Simulation summary

DFT-LDA gives TaSn2S6 (space group P-3m1) a V/N of 20.3 Å³ per atom. EAM (force field) predicts that Fe$_{7}$W (space group Im$\bar{3}$m) has a speed of sound (longitudinal, polycrystalline) of 5.776 km s⁻¹, an isotropic aggregate V$_{S}$ of 3.072 km s⁻¹ and a Debye temperature from elastic wave velocities of 445.3 K. DFT (PBEsol) predicts that ScGeSe$_{2}$I (space group I$\bar{4}$m2) has a Hill shear modulus of 13.40 GPa, a Hill-averaged Young's modulus of 36.50 GPa, a c$_{11}$ of 52.18 GPa, a c$_{12}$ of 36.85 GPa and a c$_{13}$ of 33.56 GPa. DFT (PBEsol) predicts that vesignieite (BaH$_{2}$Cu$_{3}$V$_{2}$O$_{10}$) (space group C2/m) ((010) biaxial strain, ε = +2%) has a V/N of 11.7 Å³ per atom. Experimentally, unstrained BaH2Cu3V2O10 (C2/m) has a volume of 11.64 Å³/atom (diffraction). GW (G0W0 from PBE) predicts that YTaO4 (space group P-4m2) (at 1.5 GPa) has a calculated direct gap E$_{g}$,dir of 4.233 eV. In experiments on YTaO4 (C2/c) at ambient pressure, the band gap is 5.0 eV (transmittance). PET-OMAD-S (machine-learned potential) gives Li$_{2}$PbGa (space group P4/mmm) a formation energy per atom of -0.24 eV atom⁻¹. r2SCAN meta-GGA gives KSrZrNbO$_{6}$ (space group P4/nmm) (+2.25% (001) biaxial strain, out-of-plane dimension fixed) a strain energy of 17.42 meV atom⁻¹ and a ⟨σ$_{∥}$⟩ (tension positive) of 8.874 GPa. DFT (PBE) predicts that GeSi5N8 (space group I-4) has a unit-cell parameter a of 6.536 Å, a c of 6.585 Å, a density of 3.838 g/cm3, a mean nearest-neighbour (NN) spacing of 1.758 Å, a min. N–1NN distance of 1.740 Å and a longest N–neighbour distance in the first coordination sphere of 1.847 Å.